DFT results

Q: What does r2SCAN+D3(BJ)-ATM give for Zr2TiVN4 (space group R3m, #160)?
A: The enthalpy of formation is -1.73 eV/atom.

Q: What does r2SCAN+SOC give for BaGaSbF(100) (space group P4/nmm, #129) (d_slab = 9.6 Å)?
A: The ionization energy is 3.50 eV.

Q: What does PET-MAD-S 1.6 (machine-learned potential) give for a neutral vacancy on the antimony sublattice (site 3 of 4) in SnGeSb4Te8 (space group Pm, #6) (28-atom simulation cell, with respect to the elemental phases) (remark: doubtful: it includes the strain energy of another functional's geometry)?
A: The formation energy E_f is 0.69 eV.

Q: What does r²SCAN give for Y12Pb2As7Sb7 (space group P-1, #2) (close dopant pair)?
A: The density of electronic states g(E) within roughly 0.4 eV on either side of the Fermi level is 0.283 states/eV per atom and the pair interaction energy (negative = attractive) is -0.010 eV.

Task: estimate the rVV10 result for a tin dopant on an arsenic site in AsNbO4 (space group P-1, #2) (1-in-6 replacement).
Answer: total magnetic moment per cell 1 Bohr magnetons and maximum local spin moment 0.133 Bohr magnetons

Task: estimate the r²SCAN result for HfTiNiSi2(100) (space group I-4m2, #119) (d_slab = 5.7 Å).
Answer: specific surface energy 1.75 J/m2

In experiments on Pd3Sn (Pm-3m), the volume is 15.61 Å³/atom (diffraction).
Q: What does MACE-MPA-0 (machine-learned potential) give for Pd3Sn (space group R-3m, #166)?
A: The cell volume per atom is 16.7 Å3/atom.

Task: estimate the DSH result for AgC2N3 (space group Pnma, #62).
Answer: computed largest gap near E_F 6.110 eV and computed electronic gap between occupied and empty levels 6.110 eV